Calculated properties

At the PBEsol level, tetragonal LuY4 (I4/m) shows a phonon-limited resistivity at 300 K of 40.8 μΩ cm.
At the PBEsol level, monoclinic TiCu2Al3 (Pm) shows a phonon-limited resistivity at 300 K of 14.8 μΩ cm.
According to PBEsol, trigonal Zr2CN (P3m1) has a phonon-limited resistivity at 300 K of 17.1 μΩ cm.
At the PBEsol level, trigonal HfNbGaC (P-3m1) shows a phonon-limited resistivity at 300 K of 35.0 μΩ cm.
At the r2SCAN level, trigonal ordered Hf1.5Zr0.5GaC (P3m1) shows a phonon-limited resistivity at 300 K of 21.2 μΩ cm.
At the r2SCAN level, Zr3Au (Pm-3n) (on the lattice of Ti3Au) shows a phonon-limited resistivity at 300 K of 27.2 μΩ cm.
According to r2SCAN, orthorhombic Ti2NbGe2Si4 (C222) has a phonon-limited resistivity at 300 K of 15.1 μΩ cm.
At the PBEsol level, NiZnTe (F-43m) shows a phonon-limited resistivity at 300 K of 21.0 μΩ cm.
At the r2SCAN level, rhombohedral Ta2V2C3 (R3m) (on the lattice of Ta2Nb2C3) (remark: doubtful) shows a phonon-limited resistivity at 300 K of 195.3 μΩ cm.
At the PBEsol level, orthorhombic TaRuZnNi (Pmmm) shows a phonon-limited resistivity at 300 K of 23.4 μΩ cm.
At the r2SCAN level, cubic Ir3Ru (Pm-3m) shows a phonon-limited resistivity at 300 K of 5.6 μΩ cm.
According to PBEsol, tetragonal AgCu2SiS4 (I-42m) has a phonon-limited resistivity at 300 K of 78.4 μΩ cm.
According to PBEsol, Pd5AgSe (P4/mmm) has a phonon-limited resistivity at 300 K of 10.8 μΩ cm.
According to PBEsol, Ca2Mg3Al (R-3m) has a phonon-limited resistivity at 300 K of 15.2 μΩ cm.
According to r2SCAN, orthorhombic Pd3Au (Pmm2) has a phonon-limited resistivity at 300 K of 20.2 μΩ cm.
According to r2SCAN, NbTi5C6 (P-3m1) has a phonon-limited resistivity at 300 K of 24.9 μΩ cm.
At the r2SCAN level, cubic Ti2NbPt (Fm-3m) shows a phonon-limited resistivity at 300 K of 37.8 μΩ cm.
According to r2SCAN, TiRuRhMg (F-43m) has a phonon-limited resistivity at 300 K of 11.3 μΩ cm.
At the PBEsol level, rhombohedral Mo3N (R-3c) (on the lattice of Ti3N) shows a phonon-limited resistivity at 300 K of 42.8 μΩ cm.
At the r2SCAN level, BaCaGa (I4mm) shows a phonon-limited resistivity at 300 K of 46.7 μΩ cm.
According to r2SCAN, LaGaAl (C2/m) has a phonon-limited resistivity at 300 K of 65.6 μΩ cm.
At the r2SCAN level, monoclinic Ta3VC2 (Pm) shows a phonon-limited resistivity at 300 K of 20.2 μΩ cm.
At the PBEsol level, Hf2ZrWN4 (Pmm2) shows a phonon-limited resistivity at 300 K of 34.5 μΩ cm.
At the r2SCAN level, monoclinic Ca2AuCu3 (Cm) shows a phonon-limited resistivity at 300 K of 9.6 μΩ cm.
At the r2SCAN level, NiCuAl2 (R3m) shows a phonon-limited resistivity at 300 K of 8.5 μΩ cm.
At the r2SCAN level, orthorhombic Ta3Al (Cmcm) shows a phonon-limited resistivity at 300 K of 43.4 μΩ cm. Experimentally, Ta3Al (phase not stated) has a resistivity of 489 μΩ cm.
At the PBEsol level, orthorhombic OsB2 (Pmmn) (+2% biaxial strain in the (001) plane, other dimensions held) shows a phonon-limited resistivity at 300 K of 32.8 μΩ cm. As measured, unstrained OsB2 (orthorhombic, Pmmn) has a resistivity of 36 μΩ cm (ceramic, 300 K, four-probe ac resistivity).
At the r2SCAN level, Ti2InSb3 (P-4m2) shows a phonon-limited resistivity at 300 K of 52.4 μΩ cm.
At the r2SCAN level, tetragonal LaC (I4/mmm) (remark: doubtful: the result may have an error that comes from the set-up or the analysis) shows a phonon-limited resistivity at 300 K of 30.6 μΩ cm.
According to PBEsol, tetragonal LaTi2Si2N (I4/mmm) has a phonon-limited resistivity at 300 K of 91.2 μΩ cm.
At the PBEsol level, monoclinic Ag2PtCuAl2 (C2) (remark: doubtful: the cells may differ in a second way, such as a distortion that only some of them made, so their differences needn't come from the stated change) shows a phonon-limited resistivity at 300 K of 16.6 μΩ cm.
According to r2SCAN, hexagonal Mg3IrGa3Ge2 (P-62m) has a phonon-limited resistivity at 300 K of 22.0 μΩ cm.